Computed values

* monoclinic NaOH, under biaxial strain of +2.25% in the (010) plane, other dimensions fixed: DFT (PBEsol) electron effective mass 0.47 electron masses
* Hf3ZrCN3 (#160), under uniaxial strain of -0.5% in the [0001] direction: PET-OMat-S (machine-learned potential) energy relative to the unstrained cell 0.301 meV/atom, uniaxial stress, positive in tension -1.594 GPa
* AlPTe4 (#23): PBE+D3(BJ) (remark: doubtful) density of states within about 0.2 eV of the Fermi level 0.288 states/eV per atom
* Pb2ScTaO6 (#123): DFT-LDA formation energy -2.7 eV per atom
* Sr2HfSnO6 (#83): DFT (PBE) (remark: doubtful) electron effective mass 0.38 electron masses
* Sb2Se3 (#62), -1.5% biaxial strain parallel to (100): PET-OMat-S+D3(BJ) (machine-learned potential) volume 26 Å³ per atom; vs expt.: unstrained Sb2Se3 (Pnma): volume = 26.92 Å³/atom (diffraction)
* CuPt-ordered InP0.5As0.5: DFT-LDA lowest optical phonon at the zone centre (negative if imaginary) 46.52 cm⁻¹
* Y2ZrO5 (#63): MACE-MPA-0 (machine-learned potential) shear modulus (Hill average) 44.97 GPa, Young's modulus (Hill average) 121.7 GPa, Poisson's ratio (Hill average) 0.353, longitudinal speed of sound in a polycrystal 6.634 km/s, transverse speed of sound in a polycrystal 3.162 km/s, elastic Debye temperature 419.2 K
* rhombohedral RbGeI3 (R3m): DFT (PBEsol) volume 39 Å³ per atom; vs expt.: RbGeI3 (Pm-3m): volume = 43.07 Å³/atom (diffraction)
* ordered MgZr0.5Ti0.5O3 (#123), at 5 GPa, starting from the P4/mmm structure: rigid-ion Morse (force field) volume 12 Å³ per atom
* Sc2AlGaO6 (Cm), +2.4% biaxial strain in the (010) plane: DFT (PBEsol) electron effective mass 0.52 electron masses
* HfNb3N4 (#25), under biaxial strain of +1.5% in the (010) plane, other dimensions fixed: DFT-LDA calculated band gap 0.0 eV
* Ni9Al3C (P4/mmm), +1.2% biaxial strain in the (001) plane: DFT (PBE) lattice constant a 3.753 Å, lattice constant c 10.38 Å, density 7.058 g/cm³, mean distance to the nearest neighbour 2.241 Å, shortest distance from Ni to its first shell of neighbours 1.844 Å, longest distance from Ni to its first shell of neighbours 2.653 Å
* Ba2TiPbO6 (Amm2), -1.5% biaxial strain in the (001) plane: DFT (r2SCAN) energy relative to the unstrained cell 5.651 meV/atom, mean in-plane stress, positive in tension -4.238 GPa
* TiVO4, 2D form, +0.75% in-plane uniaxial strain perpendicular to the shortest lattice vector: DFT (PBE) density of states within about 0.2 eV of the Fermi level 0.562 states/eV per atom, spin polarisation near the Fermi level 100 %, largest spin moment on one atom 0.972 μB, energy relative to the unstrained cell 0.319 meV/atom, uniaxial stress, positive in tension 0.925 N/m
* tetragonal BaTiO3 (P4mm), -0.8% biaxial strain in the (110) plane: DFT (PBE) volume 13 Å³ per atom; vs expt.: unstrained BaTiO3 (P4mm): volume = 12.86 Å³/atom (diffraction)